First-principles data

Formula; Space group; Case; Method; Remark; Highest zone-center phonon [cm-1]; lab value
VIrCoGe; P4mm; -; MACE-MPA-0 (machine-learned potential); without LO-TO splitting; 231; -
Y2Ru6Al3B; P-6m2; -; MACE-MPA-0 (machine-learned potential); without LO-TO splitting; 433; -
TiSSe; -; free-standing 2D crystal, uniaxial strain of +2% in the sheet plane, transverse to the shortest primitive vector; GFN1-xTB (tight binding); without LO-TO splitting; 302; -
CsCdTlP2; C2/m; -; PET-MAD-S 1.6 (machine-learned potential); without LO-TO splitting; 308; -
Co6CuNi5; Immm; -; EAM (force field); without LO-TO splitting; 315; -
AgInTe2 (silver indium telluride); P3m1; -; PBEsol; without LO-TO splitting; 180; AgInTe2 (I-42d): highest zone-centre phonon 168 cm⁻¹ (far-infrared reflectivity)
oxammite (C2H10N2O5); -; pressure: 8 GPa; rVV10; without LO-TO splitting; 3220; -
MgFeIrSn; F-43m; -; MACE-MPA-0 (machine-learned potential); without LO-TO splitting; 269; -
NbIr2Al3; P4/mmm; -; PBEsol; without LO-TO splitting; 438; -
Mo2NiCo; P4/mmm; -; PBEsol; "doubtful; without LO-TO splitting"; 250; -
C6H3F5O3Se; P-1; pressure: 1 GPa; r2SCAN+D3(BJ); without LO-TO splitting; 3391; -
Hf2GaSi2; Immm; -; PET-OMat-S (machine-learned potential); without LO-TO splitting; 446; -
BaHfPd2Sb2; P-3m1; -; MACE-MPA-0 (machine-learned potential); without LO-TO splitting; 148; -
ZrPd3Ge2Si2; Pm; -; PBEsol; without LO-TO splitting; 333; -
SrBa2As2; P-3m1; -; PBEsol; without LO-TO splitting; 144; -
Ti4Se3S; C2; -; PET-OMat-S (machine-learned potential); without LO-TO splitting; 317; -